Computed values

PET-OMAD-S (machine-learned potential) run on KAu4In6 (No. 187) finished: volume = 22.8 Å³ per atom; vs observed: volume 22.70 Å³/atom (293 K, diffraction)
DFT-PBEsol run on EuTe (No. 225) finished: volume = 32.3 Å³ per atom; vs observed: volume 35.68 Å³/atom (diffraction)
MACE-MPA-0 (machine-learned potential) run on Mg2SnTiO6 (No. 123) finished: volume = 12.2 Å³ per atom
MACE-MPA-0 (machine-learned potential) run on Pb2ZrTiO6 (Pmm2), +0.5% biaxial strain in the (010) plane (remark: doubtful: it relaxed to a cell whose proportions differ from the given one's by over 8%) finished: volume = 14.8 Å³ per atom
MACE-MPA-0 (machine-learned potential) run on Ga3As2Sb (P2/m) finished: volume = 20.6 Å³ per atom
DFT-PBEsol run on Ga5Al3N8 (Cm) finished: volume = 11.0 Å³ per atom
PET-OMat-S (machine-learned potential) run on Ba2YCu3O8 (No. 123) finished: volume = 12.8 Å³ per atom
DFT-PBEsol run on AuZn3 (Pm-3m) finished: volume = 14.6 Å³ per atom; vs observed: AuZn3 (Pm-3n): volume 15.43 Å³/atom (diffraction)
SCAN run on Au3TaS2Te2 (Cmm2), -2.4% biaxial strain in the (010) plane finished: volume = 26.1 Å³ per atom
DFT-PBEsol run on ordered Zr0.25Ti0.75O2 (No. 8) finished: volume = 12.1 Å³ per atom
DFT-r2SCAN run on ordered Sc0.375Ga0.25Al0.375N (No. 8) finished: volume = 9.8 Å³ per atom
GFN1-xTB (tight binding) run on InGaAs2 (P3m1) finished: volume = 25.2 Å³ per atom